First-principles data

## triclinic Al1 As2 B1 Ga1 In1 N2 in P1
GGA-PBEsol results
formation energy from the elements: -0.25 eV/atom

## monoclinic Br3 Cs5 F1 H1 in Cm
r²SCAN results
formation energy from the elements: -1.86 eV/atom

## triclinic Cs2 K1 La3 Se1 Te5 in P1
GGA-PBEsol results
formation energy from the elements: -1.50 eV/atom

## orthorhombic Pd2 Zr1 in Fddd
r²SCAN results
formation energy from the elements: -0.79 eV/atom

## orthorhombic Ge1 Se2 Si3 Te2 Zr4 in Fmm2
SG4 results
remark: doubtful: it relaxed to a cell whose proportions differ from the given one's by over 8%
formation energy from the elements: -1.05 eV/atom

## orthorhombic Al2 K2 Po3 Te1 in Fmm2
r²SCAN results
formation energy from the elements: -0.79 eV/atom

## triclinic Ga2 S1 Se1 Te2 Zn1 in P1
DFT-LDA results
formation energy from the elements: -0.53 eV/atom

## trigonal Ge2 Sr1 Te3 in P-3m1
HSE results
formation energy from the elements: -0.59 eV/atom

## orthorhombic As3 Ga2 In2 Sb1 in Amm2
OFR2 results
formation energy from the elements: -0.27 eV/atom

## tetragonal Li2 O4 P1 Tl1 in I-42m
GAM results
formation energy from the elements: -1.87 eV/atom

## Ag2YInI6 in R3
GGA-PBEsol results
formation energy from the elements: -0.86 eV/atom

## orthorhombic Si6 Ta1 V2 in C222
MS-PBEl results
formation energy from the elements: -0.40 eV/atom

## InGa4Sb3As2 in R3m
MS2 results
remark: doubtful: it includes the strain energy of another functional's geometry
formation energy from the elements: -0.13 eV/atom

## monoclinic Au2 S1 Se3 Sn1 Zn1 in Cm
GGA-PBEsol results
formation energy from the elements: -0.21 eV/atom

## orthorhombic Cl4 K3 Rb1 in Cmmm
SCAN+rVV10 results
remark: doubtful: it includes the strain energy of another functional's geometry
formation energy from the elements: -2.26 eV/atom

## YTiPtPd in F-43m
optB86b-vdW results
formation energy from the elements: -0.75 eV/atom

## tetragonal Ag1 H2 K1 Rb4 Te2 in I4/mmm
GGA-PBEsol results
formation energy from the elements: -0.53 eV/atom

## cubic dicopper antimonide in Fm-3m
SevenNet-l3i5 (machine-learned potential) results
formation energy from the elements: 0.15 eV/atom
experiment: Cu2Sb (P4/nmm): formation enthalpy -12 kJ/mol (thermochemical compilation)

## chalcopyrite ZGP
WC results
remark: doubtful: it includes the strain energy of another functional's geometry
formation energy from the elements: -0.22 eV/atom
experiment: formation enthalpy -96.7 kJ/mol

## orthorhombic Ga2 Mn6 Si3 Sn1 in Cmmm
MACE-MPA-0 (machine-learned potential) results
formation energy from the elements: -0.16 eV/atom

## trigonal Cd1 O6 Sn1 Te1 in P312
HSE results
formation energy from the elements: -1.27 eV/atom

## orthorhombic As1 Ga2 In1 Sb2 in Imm2
vdW-DF-C09 results
formation energy from the elements: -0.12 eV/atom

## hexagonal Pd2 Si3 in P6_3/mmc
GGA-PBEsol results
formation energy from the elements: -0.39 eV/atom

## In4Al3As2Sb5 in R3m
DFT-LDA results
remark: doubtful: it includes the strain energy of another functional's geometry
formation energy from the elements: -0.12 eV/atom